PBEsol run on orthorhombic Sc₂LuF₉ (Cmmm, No. 65) (remark: without LO-TO splitting) finished: maximum zone-center phonon frequency (no LO-TO splitting) = 622 cm^-1
PET-OMAD-S (machine-learned potential) run on tetragonal Ge₃C (P4̄m2, No. 115) (remark: without LO-TO splitting) finished: maximum zone-center phonon frequency (no LO-TO splitting) = 582 cm^-1
SevenNet-l3i5 (machine-learned potential) run on TiMo (Cmmm), -1.6% uniaxial strain along [010] (remark: without LO-TO splitting) finished: maximum zone-center phonon frequency (no LO-TO splitting) = 225 cm^-1
PBEsol run on anatase-type tin dioxide, (001) biaxial strain, ε = +1.2% (remark: without LO-TO splitting) finished: maximum zone-center phonon frequency (no LO-TO splitting) = 693 cm^-1; vs expt.: unstrained SnO2 (rutile, P42/mnm): highest zone-centre phonon = 779.2 cm⁻¹ (powder, Raman)
MACE-MPA-0 (machine-learned potential) run on tetragonal HfZrPbSrO₆ (I4̄, No. 82) (remark: without LO-TO splitting) finished: maximum zone-center phonon frequency (no LO-TO splitting) = 763 cm^-1
PBEsol run on tetragonal ordered Mo₀.₅W₀.₅O₃ (P4mm, No. 99) (remark: without LO-TO splitting) finished: maximum zone-center phonon frequency (no LO-TO splitting) = 1009 cm^-1
PBEsol run on B2 cobalt aluminide (remark: without LO-TO splitting) finished: maximum zone-center phonon frequency (no LO-TO splitting) = 340 cm^-1
SevenNet-l3i5 (machine-learned potential) run on B2 RuSc, ε_[110] = +3%, uniaxial (remark: without LO-TO splitting) finished: maximum zone-center phonon frequency (no LO-TO splitting) = 195 cm^-1
PET-OMat-S (machine-learned potential) run on Hg7S6Se (Imm2) (remark: without LO-TO splitting) finished: maximum zone-center phonon frequency (no LO-TO splitting) = 256 cm^-1
PBE run on trigonal Co₂Mn (P3̄m1, No. 164) (remark: without LO-TO splitting) finished: maximum zone-center phonon frequency (no LO-TO splitting) = 304 cm^-1
PBEsol run on zirconium ditelluride (ZrTe₂), two-dimensional (2D) nanosheet, -0.5% uniaxial strain along the shortest lattice vector (remark: without LO-TO splitting) finished: maximum zone-center phonon frequency (no LO-TO splitting) = 216 cm^-1
r²SCAN+D3(BJ) run on hexagonal MoWS₂Se₂ (P6̄m2, No. 187), (0001) biaxial strain, ε = +0.5% (remark: without LO-TO splitting) finished: maximum zone-center phonon frequency (no LO-TO splitting) = 460 cm^-1
PBE run on monoclinic silver diphosphide (AgP₂) (P2₁/c, No. 14), [001], [010] shear strain component = +3% (remark: without LO-TO splitting) finished: maximum zone-center phonon frequency (no LO-TO splitting) = 454 cm^-1
PBE run on monoclinic AlGaO₃, under biaxial strain of +3.6% in the (010) plane, other dimensions fixed (remark: without LO-TO splitting) finished: maximum zone-center phonon frequency (no LO-TO splitting) = 718 cm^-1
rev-vdW-DF2 run on WTe2, sheet (remark: without LO-TO splitting) finished: maximum zone-center phonon frequency (no LO-TO splitting) = 241 cm^-1
PBEsol run on Cs4SnS4 (P-43m) (remark: without LO-TO splitting) finished: maximum zone-center phonon frequency (no LO-TO splitting) = 321 cm^-1
MACE-MPA-0 (machine-learned potential) run on orthorhombic Sn₃Ti₂O₁₀ (Cmmm, No. 65) (remark: without LO-TO splitting) finished: maximum zone-center phonon frequency (no LO-TO splitting) = 732 cm^-1
LDA run on rhombohedral Al₄TeSe₂S (R3m, No. 160) (remark: without LO-TO splitting) finished: maximum zone-center phonon frequency (no LO-TO splitting) = 466 cm^-1
GFN1-xTB (tight binding) run on Ga4PAs2Sb (P3m1) (remark: without LO-TO splitting) finished: maximum zone-center phonon frequency (no LO-TO splitting) = 325 cm^-1
PBEsol run on orthorhombic WNbCN (Pmm2, No. 25), (010) biaxial strain, ε = -4.5% (remark: without LO-TO splitting) finished: maximum zone-center phonon frequency (no LO-TO splitting) = 744 cm^-1
SevenNet-0 (machine-learned potential) run on trigonal Zn₅MgSe₆ (P3m1, No. 156) (remark: without LO-TO splitting) finished: maximum zone-center phonon frequency (no LO-TO splitting) = 283 cm^-1
PET-OMat-S (machine-learned potential) run on orthorhombic Cd₃Pb₂S₄Se (Imm2, No. 44) (remark: without LO-TO splitting) finished: maximum zone-center phonon frequency (no LO-TO splitting) = 253 cm^-1
rev-vdW-DF2 run on hexagonal ZnSnSSe (P6̄m2, No. 187) (remark: without LO-TO splitting) finished: maximum zone-center phonon frequency (no LO-TO splitting) = 358 cm^-1
PET-OMat-S+D3(BJ) (machine-learned potential) run on rhombohedral Sb₂Se₂Te (R3m, No. 160), (0001) biaxial strain, ε = +2% (remark: without LO-TO splitting) finished: maximum zone-center phonon frequency (no LO-TO splitting) = 178 cm^-1
PBEsol run on CrB-type nickel monoboride, ε_[001] = +0.75%, uniaxial (remark: without LO-TO splitting) finished: maximum zone-center phonon frequency (no LO-TO splitting) = 774 cm^-1
PBE run on tetragonal ordered Ti₀.₅Zr₀.₅N (P4/mmm, No. 123), external pressure of 2 GPa (remark: without LO-TO splitting) finished: maximum zone-center phonon frequency (no LO-TO splitting) = 562 cm^-1
LDA run on trigonal ordered Hg₀.₅Zn₀.₅S (P3m1, No. 156), (0001) biaxial strain, ε = -2.4% (remark: without LO-TO splitting) finished: maximum zone-center phonon frequency (no LO-TO splitting) = 355 cm^-1
r2SCAN run on tetragonal Au₂Ti (I4/mmm, No. 139), under biaxial strain of +1.6% in the (001) plane, other dimensions fixed (remark: without LO-TO splitting) finished: maximum zone-center phonon frequency (no LO-TO splitting) = 209 cm^-1
WC run on rhombohedral NaSbOSe (R3m, No. 160) (remark: without LO-TO splitting) finished: maximum zone-center phonon frequency (no LO-TO splitting) = 289 cm^-1
PET-MAD-S 1.6 (machine-learned potential) run on trigonal ordered CdS₀.₇₅Te₀.₂₅ (P3m1, No. 156), (0001) biaxial strain, ε = -1.2% (remark: without LO-TO splitting) finished: maximum zone-center phonon frequency (no LO-TO splitting) = 296 cm^-1
r2SCAN run on chalcopyrite copper indium telluride (remark: without LO-TO splitting) finished: maximum zone-center phonon frequency (no LO-TO splitting) = 170 cm^-1
GFN1-xTB (tight binding) run on tetragonal V₂CN (P4/mmm, No. 123), (110) biaxial strain, ε = -1.6% (remark: without LO-TO splitting) finished: maximum zone-center phonon frequency (no LO-TO splitting) = 539 cm^-1